crystal & space group & measured & method & result \\
\hline
NbClF$_8$ & Pcca, No. 54 & volume 15.18 Å³/atom (diffraction) & r2SCAN+rVV10 & mean atomic volume 14.4 Å³ per atom \\
Ce2PbSi2S8 & Cc & Ce2PbSi2S8 (R-3c): density 4.243 g/cm³ (powder, X-ray density) & r2SCAN & energy above the convex hull 0.0 meV/atom; cohesive energy per atom 4.81 eV atom⁻¹; mass density 4.17 g/cc; ΔH$_f$ (incl. SOC) -1.427 eV atom⁻¹ \\
K2CaSnS4 & I-42m & - & r2SCAN+rVV10 & m$_e$* in the ab plane 0.56 m_0; m$_e$*[001] 0.46 m_0 \\
Mg$_3$In$_4$ & I4/mmm, No. 139 & - & r2SCAN & reflectance (λ = 450 nm) 88 %; reflectance (λ = 550 nm) 88 %; reflectance (λ = 633 nm) 87 %; reflectance (λ = 650 nm) 87 % \\